{"formula": "EuW4Si2", "sg": "Pnnm, no. 58", "xc": "PBE+U", "volume per atom [Å^3/atom]": 18.8}
{"formula": "hexagonal copper monoselenide", "case": "+0.75% isotropic strain within the (0001) plane", "xc": "r²SCAN", "volume per atom [Å^3/atom]": 20.1, "experimental value": "unstrained CuSe (P63/mmc): volume 19.31 Å³/atom (diffraction)"}
{"formula": "In2Au2O3S3", "sg": "C2, no. 5", "xc": "GGA-PBE", "volume per atom [Å^3/atom]": 19.0}
{"formula": "ScTaO4 (scandium orthotantalate)", "sg": "P-4m2, no. 115", "case": "at 7.5 gigapascals", "xc": "DFT-LDA", "volume per atom [Å^3/atom]": 9.7}
{"formula": "ZrHf3Si4", "sg": "Pm, no. 6", "xc": "GGA-PBE", "volume per atom [Å^3/atom]": 17.4}
{"formula": "diopside (CaMgSi2O6)", "sg": "C2/c", "xc": "MACE-MPA-0+D3(BJ) (machine-learned potential)", "volume per atom [Å^3/atom]": 11.1, "experimental value": "volume 10.97 Å³/atom (diffraction)"}
{"formula": "ScGaAlN3", "sg": "Imm2, no. 44", "xc": "GGA-PBE", "volume per atom [Å^3/atom]": 10.0}
{"formula": "NaLiFe2F6", "sg": "Amm2", "case": "+1% uniaxial strain along [001]", "xc": "PET-OMat-S (machine-learned potential)", "remark": "doubtful: it relaxed to a cell whose proportions differ from the given one's by over 8%", "volume per atom [Å^3/atom]": 11.9}
{"formula": "WMo3S8", "sg": "Pmm2, no. 25", "case": "+2% isotropic strain within the (010) plane", "xc": "GFN1-xTB (tight binding)", "remark": "doubtful: it relaxed to a cell whose proportions differ from the given one's by over 8%", "volume per atom [Å^3/atom]": 18.2}
{"formula": "Pt2GeSi", "sg": "Pmn2_1, no. 31", "xc": "PET-OMat-S (machine-learned potential)", "volume per atom [Å^3/atom]": 16.1}
{"formula": "TaMoCo3Ni3", "sg": "Pm, no. 6", "case": "-1.5% isotropic strain within the (001) plane", "xc": "GGA-PBE", "volume per atom [Å^3/atom]": 11.7}
{"formula": "Cs2PbGeI6", "sg": "P4/mmm, no. 123", "case": "at 6 gigapascals", "xc": "GGA-PBE", "volume per atom [Å^3/atom]": 38.5}